First-principles data

Compound & Space group & System & measured & Functional & Remark & Result \\
\hline
germanium disulfide & P4_2/nmc, #137 & - & GeS2 (phase not stated): band gap 3.4 eV & TASK & - & computed maximum gap around the Fermi energy 2.245 eV; computed HOMO-LUMO energy gap ΔE_HL 2.245 eV \\
Hf2S3Se & - & Te incorporated on the Se sublattice (Te_Se) in a sheet, on 1 of 6 sublattice sites & - & HSE06 & - & computed maximum gap around the Fermi energy 1.535 eV; computed HOMO-LUMO energy gap ΔE_HL 1.535 eV \\
B4P2AsSb & P-4m2, #115 & neutral B-on-P antisite (B_P), simulation box of 32 atoms & - & vdW-DF2 & - & computed maximum gap around the Fermi energy 0.617 eV; computed HOMO-LUMO energy gap ΔE_HL 0.000 eV \\
orthorhombic barium metaplumbate & - & neutral Cu at an interstitial site (Cu_i), simulation box of 30 atoms & - & HSE06 & - & computed maximum gap around the Fermi energy 0.674 eV; computed HOMO-LUMO energy gap ΔE_HL 0.000 eV \\
Sc3In3Al2N8 & P3m1, #156 & neutral interstitial Al (Al_i), simulation box of 32 atoms & - & HSE06 & - & computed maximum gap around the Fermi energy 1.158 eV; computed HOMO-LUMO energy gap ΔE_HL 0.000 eV \\
O1-NiO2 & P-3m1 & Ga substituting for Ni, 1 in 9 & - & DD-r2SCANH & - & computed maximum gap around the Fermi energy 1.342 eV; computed HOMO-LUMO energy gap ΔE_HL 0.000 eV; total spin moment m_s of the cell 1 μ_B; largest local spin magnetic moment μ_spin 0.174 μ_B \\
ScVP2O8 & C2/m, #12 & - & - & PBEsol0 & doubtful & computed maximum gap around the Fermi energy 4.040 eV \\
Ga4Al2P3As3 & Pm, #6 & - & - & LDA & - & computed maximum gap around the Fermi energy 1.101 eV; computed HOMO-LUMO energy gap ΔE_HL 1.101 eV \\
AgNCO & R-3, #148 & - & - & LDA & - & computed maximum gap around the Fermi energy 2.852 eV; computed HOMO-LUMO energy gap ΔE_HL 2.852 eV \\
InGa2Al4N7 & R3m & - & - & DSH & - & computed maximum gap around the Fermi energy 3.068 eV; computed HOMO-LUMO energy gap ΔE_HL 3.068 eV \\
chalcopyrite copper aluminum disulfide & I-42d, #122 & - & band gap 3.5 eV (optical absorption and thermoreflectance) & mBJ & - & computed maximum gap around the Fermi energy 2.547 eV; computed HOMO-LUMO energy gap ΔE_HL 2.547 eV \\
Al6P5Sb & C2, #5 & - & - & r2SCAN+D3(BJ)-ATM & - & computed maximum gap around the Fermi energy 1.413 eV; computed HOMO-LUMO energy gap ΔE_HL 1.413 eV \\
RuCd2C6N6 & P-31m, #162 & P incorporated on the N sublattice (P_N), on 1 of 18 sublattice sites & - & r2SCAN & doubtful: the cell isn't fully relaxed & computed maximum gap around the Fermi energy 2.586 eV; computed HOMO-LUMO energy gap ΔE_HL 2.586 eV \\
ilmenite zinc metastannate & - & Hf incorporated on the Zn sublattice (Hf_Zn), on 1 of 8 sublattice sites & undoped ZnSnO3 (R-3): optical gap 3.7 eV (at an unstated temperature, by optical absorption) & HSE06 & - & computed maximum gap around the Fermi energy 2.152 eV; computed HOMO-LUMO energy gap ΔE_HL 1.610 eV \\
YScN2 & R3m, #160 & neutral Sc vacancy defect (Vac_Sc) (site 2 of 4), simulation box of 48 atoms & - & r2SCANh & - & computed maximum gap around the Fermi energy 0.775 eV; computed HOMO-LUMO energy gap ΔE_HL 0.000 eV; largest local spin magnetic moment μ_spin 0.169 μ_B \\
BaLaAlS4 & P21/m & Sc substituting for La, 1 in 4 & - & PBEsol & - & computed maximum gap around the Fermi energy 1.580 eV; computed HOMO-LUMO energy gap ΔE_HL 1.580 eV \\